First-principles data

In the lab, SiC (3C (zinc blende), F-43m) at ambient pressure shows a highest zone-centre phonon of 797.5 cm⁻¹ (292 K, FTIR reflectance). When SiC (P6_3/mmc, hexagonal) (at a pressure of 8 GPa) is calculated with rev-vdW-DF2 (remark: without LO-TO splitting), the ω_max(Γ) is 1041 cm^-1. When L12 Pt3Pb (Pm-3m) is calculated with EAM (force field) (remark: without LO-TO splitting), the ω_max(Γ) is 132 cm^-1. When W3MoSe8 (P-6m2, hexagonal) (-1% equibiaxial strain in (0001)) is calculated with GFN1-xTB (tight binding), the average volume per atom is 18.7 Å^3/atom. Experiment gives unstrained InTlSe2 (TlSe type, I4/mcm) a = 8.084, c = 6.844 Å (298 K, X-ray powder diffraction). Experiment gives unstrained InTlSe2 (tetragonal, I4/mcm) a density of 7.18 g/cm³ (single crystal, 293 K). When InTlSe2 (I4/mcm, tetragonal) (+0.75% equibiaxial strain in (001)) is calculated with LDA, the a-axis lattice constant is 7.615 Å, the c-axis lattice parameter is 6.892 Å, the ρ is 7.930 g/cm^3, the average distance from each atom to its closest neighbor is 2.855 Å, the shortest In–neighbor distance in the first coordination shell is 3.249 Å and the longest In bond length in the first coordination shell is 3.807 Å. We ran PET-OMat-S (machine-learned potential) on a freestanding sheet of ScBCO (remark: without LO-TO splitting) and found that its ω_max(Γ) is 750 cm^-1. When HfZrTi2O8 (Pm, monoclinic) is calculated with PBEsol, the directionally averaged hole effective mass (harmonic mean) is 4.149 m_e. When ZrTaNb2N4 (P3m1, trigonal) (+1.2% equibiaxial strain in (0001)) is calculated with SevenNet-l3i5 (machine-learned potential), the average volume per atom is 11.3 Å^3/atom. We ran PET-OMAD-S (machine-learned potential) on Y2ScGaN4 (R-3m, rhombohedral) and found that its formation energy from the elements is -1.44 eV atom⁻¹. When BaPbSr2Hf4O12 (I4/mmm) (+1% biaxial strain in the (001) plane, other dimensions held) is calculated with PET-OMat-S (machine-learned potential), the ΔE vs. the undeformed cell is 3.499 meV atom⁻¹ and the avg. in-plane stress (+ = tension) is 3.800 GPa. We ran PBE+D3(BJ) on Ga2TeSe (P-6m2, hexagonal) (at a pressure of 1 GPa) and found that its a-axis lattice constant is 3.912 Å, its c-axis lattice parameter is 15.89 Å, its ρ is 5.457 g/cm^3, its average distance from each atom to its closest neighbor is 2.500 Å, its shortest Se–neighbor distance in the first coordination shell is 2.515 Å and its longest Se bond length in the first coordination shell is 2.515 Å. We ran PBEsol on Ti3Co3GeSi2 (P-6, hexagonal) (uniaxially strained by -2.4% along [1-100]) and found that its DOS near EF (about ±0.2 eV) is 0.683 states/eV per atom. We ran PET-MAD-S 1.6 (machine-learned potential) on V2H (C222, orthorhombic) and found that its VRH shear modulus G is 31.27 GPa, its modulus of elasticity (Hill average) is 88.44 GPa, its Poisson's ratio (Hill) is 0.414, its longitudinal sound velocity vl (polycrystalline) is 6.032 km s⁻¹, its shear sound speed (polycrystalline) is 2.311 km s⁻¹ and its Debye temperature derived from elastic moduli is 365.6 K. When Rb2FCl (Pma2, orthorhombic) (uniaxially strained by -0.5% along [100]) is calculated with PBE, the me* is 0.49 m_e. We ran PBEsol on a sheet of NbO2 and found that its work function Φ is 7.10 eV. When C15 LuAl2 (in the unit cell of ScAl2) is calculated with WC, the DOS near EF (about ±0.2 eV) is 0.616 states/eV per atom. In experiments on unstrained NiO (Fm-3m), the density is 6.72 g/cm³ (298 K). When NiO (Fm-3m, cubic) (+1.6% equibiaxial strain in (110)) is calculated with PBE (remark: not the ground state), the ρ is 6.535 g/cm^3, the average distance from each atom to its closest neighbor is 2.106 Å, the shortest Ni–neighbor distance in the first coordination shell is 2.106 Å and the longest Ni bond length in the first coordination shell is 2.142 Å.